According to HSE06@PBE, the (010) facet of SnSi5 in Imm2, no. 44 (5.9 Å thick hydrogen-passivated film) has a theoretical smallest direct gap of 1.745 eV. At the AM05 level, the (100) facet of orthorhombic zinc silicon nitride in Pna2_1, no. 33 (d_slab = 10.5 Å) shows a theoretical smallest direct gap of 2.193 eV. When SiO2 (P42/mnm) is measured, the optical gap is 8.75 eV (single crystal, 290 K, optical absorption threshold). At the r2SCAN level, silica (SiO2) in P2_1, no. 4 shows a theoretical smallest direct gap of 6.322 eV. At the HSE06 level, a (001)-oriented film of Rb2CaH4 (thickness ~15 Å, Br replacing the outermost H atoms) shows a theoretical smallest direct gap of 5.023 eV. Experiment gives bulk Ta2O5 (Amm2) a band gap of 4.0 eV (powder, diffuse reflectance). At the HSE06@PBE level, the (010) facet of tantalum pentoxide (Ta2O5) in Cmmm, no. 65 (d_slab = 19.7 Å) shows a theoretical smallest direct gap of 3.885 eV. According to HSE06@PBE, the (11-20) surface of LiInAsCl in R3m (8.4 Å film) has a theoretical smallest direct gap of 2.327 eV. According to PBE0@PBE, the (010) facet of ordered Sn0.5Si0.5O2 in Cmmm, no. 65 (d_slab = 9.7 Å) has a theoretical smallest direct gap of 3.896 eV. At the HSE06@PBE level, a 2D sheet of ordered SnS1.5Se0.5 in Pmc2_1, no. 26 (N = 2 layers) shows a theoretical smallest direct gap of 1.719 eV. According to HSE06@PBE, a 2D sheet of PbSiN2 in P3m1, no. 156 (1L) has a theoretical smallest direct gap of 2.563 eV. At the PBEsol level, the (001) facet of monoclinic aluminum niobate (d_slab = 6.2 Å) shows a theoretical smallest direct gap of 3.749 eV. According to HSE06, the (010) surface of YSc2InAlN5 in Imm2 (9.2 Å film) has a theoretical smallest direct gap of 2.062 eV. As measured, bulk KO3Cl (P21/m) has a band gap of 8.0 eV (reflection and photoemission yield spectra). At the r2SCAN level, the (11-20) facet of high-pressure rhombohedral KO3Cl (d_slab = 8.6 Å) shows a theoretical smallest direct gap of 5.886 eV. According to r2SCAN, the (11-20) surface of NaKCl2 in R-3m (10.6 Å film) has a theoretical smallest direct gap of 5.077 eV. At the HSE06 level, the (11-20) facet of LiCuClBr in P3m1, no. 156 (d_slab = 9.7 Å) shows a theoretical smallest direct gap of 3.886 eV. According to HSE06, the (11-20) facet of Be3ZnS2Se2 in R3m, no. 160 (d_slab = 7.2 Å) has a theoretical smallest direct gap of 3.965 eV. According to PBEsol, the (11-20) facet of ZrSiC2 in R3m, no. 160 (d_slab = 6.6 Å) has a theoretical smallest direct gap of 0.869 eV. According to HSE06, KCaCO3F in P-6m2, no. 187 has a theoretical smallest direct gap of 6.078 eV. According to PBE, the (010) surface of Bi4AsTe4I in C2/m (4.3 Å film) has a theoretical smallest direct gap of 0.751 eV. At the PBE level, zinc tungstate (ZnWO4) in C2/c, no. 15 shows a theoretical smallest direct gap of 3.324 eV. At the PBE level, the (100) facet of ordered Ge0.5Si0.5O2 in P-42_1m, no. 113 (d_slab = 6.5 Å) shows a theoretical smallest direct gap of 2.972 eV. According to PBEsol, the (11-20) facet of ilmenite-type potassium metaantimonate (d_slab = 10.8 Å) has a theoretical smallest direct gap of 2.415 eV. At the revPBE level, the (001) facet of cadmium antimonide (CdSb) in Pbca, no. 61 (d_slab = 17.1 Å) shows a theoretical smallest direct gap of 0.597 eV. At the HSE06 level, BaZnAsF in P4/nmm, no. 129 shows a theoretical smallest direct gap of 1.071 eV. At the HSE06 level, a sheet of Bi4Sb2Te9 in C2/m (2 layers) shows a theoretical smallest direct gap of 0.892 eV.